[DFT-r2SCAN] NaInW2O8 (space group I-4): enthalpy of formation = -2.20 eV atom⁻¹
[PBEsol+D3] MgZnAs2O7 (space group C2/m), C2 order with 67% unlike pairs: direction-averaged hole mass m_h (harmonic mean) = 2.651 m_0
[DFT-PBE] GeAsSe, free-standing 2D crystal, uniaxial strain of -1% in the sheet plane, transverse to the shortest primitive vector: ionization potential = 5.66 eV
[MACE-MPA-0 (machine-learned potential)] K3CoF6 (space group Fm-3m), +4.5% biaxial strain in the (001) plane, other dimensions held: ΔE vs. the undeformed cell = 11.00 meV/atom, average in-plane stress (tensile positive) = 1.723 GPa
[PET-OMat-S (machine-learned potential)] GaBP2 (space group P-4m2): V/N = 15.9 Å3/atom
[DFT-PBE] Lu4PO4Cl (space group C2/m): electron effective mass m* = 0.34 m_0
[PBE+D3(BJ)] ordered Hf0.5Zr0.5Se2 (space group C2/m), biaxial ε_∥ = +1.5%, (100) plane (remark: without LO-TO splitting): highest phonon wavenumber at q = 0 (without LO–TO splitting) = 229 cm^-1
[PBE0@PBE] scheelite HfGeO4, under 20 GPa: computed band-gap energy = 7.47 eV
[DFT-r2SCAN] Al3GaAs4 (space group P-43m), +4.5% biaxial strain in the (111) plane: computed band-gap energy = 0.80 eV [experiment: unstrained Ga0.25Al0.75As (alloy, F-43m): band gap 2.0 eV (300 K, indirect, Schottky barrier photoresponse)]
[rVV10] CdSnO2 (space group P4/nmm), under 2 GPa: ΔV/V = -4.947 %
[PET-OMat-S (machine-learned potential)] CoNi3Ge2Si2 (space group Pm) (remark: without LO-TO splitting): highest phonon wavenumber at q = 0 (without LO–TO splitting) = 374 cm^-1
[DFT-PBEsol] TiV3O8 (space group Cm), biaxial ε_∥ = -3.6%, (001) plane: V/N = 11.0 Å3/atom
[revTPSS] CoPdSi2 (space group P21): electronic density of states near the Fermi level (within about 0.2 eV) = 0.415 states/eV per atom
[DFT-PBEsol] MnCdCl4, free-standing 2D crystal: conduction band minimum below the vacuum level = 4.40 eV
[DFT-PBE] GeS, free-standing 2D crystal (remark: doubtful: it relaxed to a cell whose proportions differ from the given one's by over 8%): conduction band minimum below the vacuum level = 3.34 eV
[DFT-PBE] Pt2Sn3 (space group P63/mmc): crystallographic density D_x = 11.10 g/cc, average nearest-neighbor distance = 2.760 Å, lattice constant a = 4.420 Å, cell length c = 13.20 Å, mean first-shell distance at the Sn site = 2.821 Å [experiment: a = 4.325, c = 12.934 Å]
[PBEsol+D3(BJ)] LiNO3 (space group R-3c), uniaxial strain ∥ [11-20]: -0.5%: ΔE vs. the undeformed cell = 0.079 meV/atom, tension-positive uniaxial stress = -0.556 GPa
[DFT-PBE] AlNi (space group C2/m), constrained to the AlCu lattice: electronic density of states near the Fermi level (within about 0.2 eV) = 0.445 states/eV per atom, avg. Fermi velocity v_F = 4.992 10⁵ m/s
[DFT-r2SCAN] ordered Sn0.25Si0.75 (space group P-4m2): V/N = 23.4 Å3/atom
[PBE+D3(BJ)] W3SnSe3Te5 (space group Pm): enthalpy of formation = -0.10 eV atom⁻¹
[DFT (LDA)] La2O2Se (space group P-3m1), -2% uniaxial strain along [0001]: direction-averaged hole mass m_h (harmonic mean) = 1.042 m_0
[revPBE] NbW2Mo (space group P2/m): electronic density of states near the Fermi level (within about 0.4 eV) = 0.443 states/eV per atom
[optB88-vdW] Sr2AlNbO6 (space group P4/mmm), +1.6% (001) biaxial strain, out-of-plane dimension fixed: ΔE vs. the undeformed cell = 8.089 meV/atom, average in-plane stress (tensile positive) = 6.457 GPa
[PBE+D3(BJ)] BiTaCl8 (space group P2): Voigt–Reuss–Hill shear modulus = 4.39 GPa, modulus of elasticity (Hill average) = 11.42 GPa, Voigt-Reuss-Hill Poisson ratio ν_VRH = 0.300